| Formula | Symmetry | Case | Functional | Remark | Result | experiment |
|---|---|---|---|---|---|---|
| Hf2AlSi2 | Immm | (100) surface, 7.7 Å film | HSE06 | doubtful: it includes the strain energy of another functional's geometry | surface energy 1.86 J/m2 | - |
| Ru7Rh2Pt5 | P3m1 | - | r²SCAN | - | lattice constant a 2.726 Å; lattice constant c 30.95 Å | - |
| Mg5ZnGa6 | Immm | (001) surface, 12.7 Å film | LDA | - | work function 4.02 eV | - |
| copper aluminum diselenide | No. 84 | neutral Al_Se center, pure-element reservoirs, 32-atom supercell | MACE-MPA-0+D3(BJ) (machine-learned potential) | - | defect formation energy 2.19 eV | - |
| Ni3Si4 | No. 12 | (0 1 0) surface plane, d_slab = 5.4 Å | AM05 | - | work function 4.68 eV | - |
| Cd3Mg2S3Te2 | No. 8 | neutral V_S center (site 1 of 3), supercell of 30 atoms | LDA | - | calculated widest gap near the Fermi level 0.519 eV; calculated gap between filled and empty levels 0.519 eV | - |
| CdCu2S4Si | No. 31 | Br_S center (site 2 of 3), sublattice concentration 1/16 | r²SCAN+D3(BJ) | - | substitution energy 1.98 eV | - |
| Ba5Ca5Sr2 | No. 12 | - | EV93 | - | density of states within about 0.4 eV of the Fermi level 1.490 states/eV per atom | - |
| ordered In0.25Ga0.75 | No. 139 | (1 0 0) surface plane, d_slab = 6.1 Å | r²SCAN | - | work function 4.28 eV | - |
| TbB12 | Fm-3m | - | HISS | - | calculated band gap 0.00 eV | band gap = 0 eV (UB12 type, metallic, no gap) |
| CaSb | P63/mmc | (10-10) surface, 4.1 Å film | LDA | doubtful: the cells may differ in a second way, such as a distortion that only some of them made, so their differences needn't come from the stated change | surface energy 0.65 J/m2 | - |
| ordered WGe0.5Si1.5 | No. 71 | (0 1 0) surface plane, d_slab = 11.9 Å | r²SCAN | - | surface energy 2.30 J/m2 | - |
| AsHf8Ni4P3 | No. 8 | - | HSE06 | - | energy of formation -1.01 eV/atom | - |
| dinickel germanide | No. 194 | Be_Ni center (14-fold site), sublattice concentration 1/24 | r²SCAN | - | substitution energy 0.17 eV | - |
| CuGa2InO4 | No. 187 | - | PBEsol | - | lattice constant a 2.986 Å; lattice constant c 12.25 Å; density 6.702 g/cm³; mean distance to the nearest neighbour 1.973 Å; shortest distance between two atoms 1.843 Å | - |
| Ba2O6TiZr | No. 225 | neutral Ti_i center, supercell of 30 atoms | r²SCANh | doubtful: the moment doesn't fit the electron count, so bands are partly filled on this k-mesh | calculated widest gap near the Fermi level 2.892 eV; calculated gap between filled and empty levels 0.000 eV; net spin moment of the cell 1.25 μB; largest spin moment on one atom 0.638 μB | undoped Ba2O6TiZr (alloy, Pm-3m): band gap = 3.3 eV (diffuse reflectance) |
| Ni2Se4Zn | No. 141 | neutral Zn_Ni center, supercell of 28 atoms | r²SCAN+rVV10 | - | density of states within about 0.4 eV of the Fermi level 0.548 states/eV per atom | - |
| AlZn3Zr4 | No. 123 | (1 1 0) surface plane, d_slab = 10.8 Å | r²SCAN | - | density of states within about 0.2 eV of the Fermi level 0.947 states/eV per atom | - |
| Ge3MoSi3W2 | No. 42 | Al_Si center (next to 1 Ge, 4 Mo, 4 Si and 1 W), sublattice concentration 1/12 | r²SCAN | - | substitution energy 0.00 eV | - |
| Cu2HfSc3 | No. 123 | (1 1 0) surface plane, d_slab = 9.0 Å | r²SCAN | - | density of states within about 0.2 eV of the Fermi level 1.026 states/eV per atom | - |
| silver(III) oxide | No. 43 | Se_Ag center, 8.33% Se-doped | r²SCAN | - | lattice constant a 10.52 Å; lattice constant b 12.93 Å; lattice constant c 3.731 Å; mean distance from the doped site to its 4 nearest neighbours 1.882 Å; change in volume per atom 1.265 % | - |
| RhCu2Al3 | P-3m1 | - | LDA | - | density of states within about 0.4 eV of the Fermi level 0.251 states/eV per atom | - |
| Cu2GeTe4Tl2 | No. 42 | (1 1 0) surface plane, d_slab = 8.3 Å | HSE06 | - | mean distance to the nearest neighbour 2.732 Å; distance between the film's outermost nuclei 7.313 Å; shortest distance between two atoms 2.551 Å | - |
| Cu2NiGeS4 | Fmm2 | - | HSE06 | doubtful | net moment 0.25 μB/atom | - |
| cadmium pyrophosphate | No. 2 | neutral V_P center (site 2 of 2), supercell of 44 atoms | HSE06 | - | mean outward shift of the defect site's first shell of neighbours -0.071 Å; largest shift of a host atom 0.808 Å | - |
| C2InSbV4 | No. 187 | W_V center (site 2 of 2), sublattice concentration 1/16 | HSE06 | - | density of states within about 0.4 eV of the Fermi level 0.499 states/eV per atom | - |
| Sr2Ir4InSb3 | P-4m2 | - | HSE12s | - | density of states within about 0.4 eV of the Fermi level 0.423 states/eV per atom | - |
| CdZn3O4 | Pm | Cu substituting for Cd (site 2 of 2), 1 in 4 | r²SCAN | - | lattice constant a 5.731 Å; lattice constant b 3.275 Å; lattice constant c 10.68 Å; mean distance from the doped site to its 4 nearest neighbours 1.993 Å; change in volume per atom -2.139 % | - |
| PtSbSe | No. 31 | - | SCAN+rVV10 | doubtful: it includes the strain energy of another functional's geometry | energy of formation -0.48 eV/atom | - |
| Au7CuAl2 | I4/mmm | - | PBEsol | - | density of states within about 0.2 eV of the Fermi level 0.301 states/eV per atom | - |
| HfP3Y2 | No. 164 | - | r²SCAN+SOC | - | density of states within about 0.4 eV of the Fermi level 0.240 states/eV per atom | - |
| tetragonal barium molybdate | - | (0 0 1) surface plane, d_slab = 6.3 Å | v2-sregTM | - | electron affinity 2.60 eV | - |